Simulation summary

PBEsol predicts that a (100) slab of pyrite PdSe2 (15.8 Å slab) has a surface energy of 0.37 J/m2. r²SCAN+SOC gives Ag substituting for Ir (next to 3 Ga and 6 Th) in ThIrGa [P31m] (1 in 9) a DOS within ~0.4 eV of E_F of 0.569 states/eV per atom. PBE predicts that MoW3S6Te2 [Pm] has an average electron effective mass of 0.66 m0. PBEsol predicts that ZnCdS2 [R3m] has a lattice parameter a of 3.939 angstrom and a cell parameter along the c axis of 19.55 angstrom. PBE predicts that the (110) surface of HfTiN2 [P4/mmm] (4.4 Å film) has a work function φ of 2.74 eV. LDA predicts that the neutral Te vacancy (site 1 of 4) in MoSeTe [Cm] (24-atom host supercell, chemical potentials taken from the elemental phases) (remark: doubtful: it includes the strain energy of another functional's geometry) has a formation enthalpy of 2.74 eV. r2SCAN predicts that a (010) slab of TiSi [Cmmm] (8.2 Å slab) (remark: doubtful: it includes the strain energy of another functional's geometry) has a surface energy of 1.17 J/m2. PBE+D3(BJ) predicts that a nanosheet of BiAsSeTe2 [R3m] (3-layer slab) has a ⟨d_NN⟩ of 2.912 angstrom, a height difference Δz between the highest and lowest atoms of 26.27 angstrom and an average spacing between adjacent layers of 9.673 angstrom. In experiments on Cd0.5Zn0.5S0.5Se0.5 (wurtzite, P63mc), the band gap is 2.45 eV (film, 300 K, optical transmission). HSE06@PBE predicts that ZnCdSSe [Pmc21] has a calculated largest eigenvalue gap in the neighborhood of the Fermi level of 1.989 eV and a calculated HOMO-LUMO gap of 1.989 eV. optB88-vdW gives a (110) slab of NaS2 [I-42d] (3.4 Å slab) a conduction band minimum below the vacuum level of 2.92 eV. PBEsol predicts that neutral antisite As on the Co sublattice in CoLiAs [P4/nmm] (24 atoms/cell) has a DOS within ~0.4 eV of E_F of 0.585 states/eV per atom. PBE gives the neutral Al vacancy (site 3 of 3) in Al5Ga [C2/m] (Ga-rich case, periodic cell with 36 atoms) (remark: doubtful: it includes the strain energy of another functional's geometry) a formation enthalpy of 0.48 eV. HSEsol predicts that a (11-20) slab of Sn2SeTe [R-3m] (6.5 Å slab) (remark: doubtful: the step to a band edge, which was taken from another method's bands, may not hold here) has a calculated E_g of 0.00 eV. PBE predicts that ScYGeSiO7 [P1] (remark: doubtful) has a directional harmonic mean hole mass ⟨1/m_h*⟩⁻¹ of 2.493 m0. PET-OMat-S (machine-learned potential) predicts that ZnGe2SiTe2 [R3m] (remark: doubtful: it includes the strain energy of another functional's geometry) has a formation energy from the elements of 0.02 eV atom⁻¹. PBE+D3(BJ) predicts that a nanosheet of MoWTe4 [Pm] (1-layer slab) has a work function φ of 4.42 eV. AM05 gives neutral antisite Ti on the Mg sublattice in MgB2TiO6 [R-3] (40 atoms/cell) a total spin moment per cell of 2 μB and a maximum spin magnetic moment on a single atom of 0.618 μB. PBEsol gives the (110) surface of Co2PtCu [Pmmm] (4.2 Å film) a net spin moment of 0.99 μB per atom. HSE06 gives Zr2SrBaO6 [Amm2] a calculated E_g of 4.71 eV. PBEsol gives W incorporated on the Re sublattice in ReTi2B2 [P4/mbm] (sublattice concentration 1/6) a substitution energy of 0.91 eV. PBEsol gives Ni2ErYSb2 [P-4m2] a theoretical density of 8.328 g/cc, a ⟨d_NN⟩ of 2.713 angstrom, a mean separation ⟨d⟩ between erbium and its 4 closest neighbors of 2.712 angstrom and a mean separation ⟨d⟩ between yttrium and its 4 closest neighbors of 2.715 angstrom. LDA gives the (001) surface of CoNiGeSi [P21/m] (17.5 Å film) a DOS within ~0.2 eV of E_F of 0.461 states/eV per atom. In experiments on GaAs (F-43m), the volume is 22.59 Å³/atom (diffraction). r2SCAN predicts that wurtzite GaAs has a cell volume per atom of 22.7 A^3/atom. LDA predicts that NbC [F-43m] has a DOS within ~0.4 eV of E_F of 0.518 states/eV per atom.